Simulation summary

When Ca2PI (R-3m) is measured, the volume is 29.75 Å³/atom (diffraction).
Task: estimate the vdW-DF-cx result for Ca₂PI (P3̄m1, trigonal).
Answer: cell volume per atom 29.6 A^3/atom

Q: What does PET-MAD-S 1.6 (machine-learned potential) give for Fr₂RbBiH₂F₄ (I4/mmm, tetragonal)?
A: The cell volume per atom is 24.2 A^3/atom.

Q: What does HSE12 give for Hf₃Rh₆ZnGa₂ (Immm, orthorhombic)?
A: The cell volume per atom is 15.2 A^3/atom.

Q: What does CHGNet 0.3.0 (machine-learned potential) give for BaSrMgMoO6 (F-43m) (at 20 GPa)?
A: The cell volume per atom is 11.8 A^3/atom.

Task: estimate the BEEF-vdW result for Pb₃CdTe₄ (Pmmm, orthorhombic) (+2% biaxial strain in the (001) plane).
Answer: cell volume per atom 35.8 A^3/atom

Q: What does PET-OMat-S (machine-learned potential) give for Ir₄Mg₃In₅ (P4̄3m, cubic)?
A: The cell volume per atom is 21.4 A^3/atom.

Task: estimate the DFT-r2SCAN result for ordered Cd₀.₇₅Zn₀.₂₅Pt (I4/mmm, tetragonal).
Answer: cell volume per atom 16.3 A^3/atom

Q: What does DFT-HSE06 give for ordered NbW₀.₅Mo₀.₅ (C2/m, monoclinic)?
A: The cell volume per atom is 16.5 A^3/atom.

Q: What does vdW-DF3-opt1 give for ordered Sn₀.₅GeSi₁.₅N₄ (R3̄m, rhombohedral)?
A: The cell volume per atom is 9.7 A^3/atom.

Q: What does vdW-DF3-opt1 give for HfNb₂ (P6̄m2, hexagonal)?
A: The cell volume per atom is 18.9 A^3/atom.

Task: estimate the vdW-DF-C09 result for RbCl₂F (P4/mmm, tetragonal).
Answer: cell volume per atom 25.8 A^3/atom

Q: What does rigid-ion Morse (force field) give for Mg₆TiO₈ (Fm3̄m, cubic) (-1.5% uniaxial strain along [001])?
A: The cell volume per atom is 10.3 A^3/atom.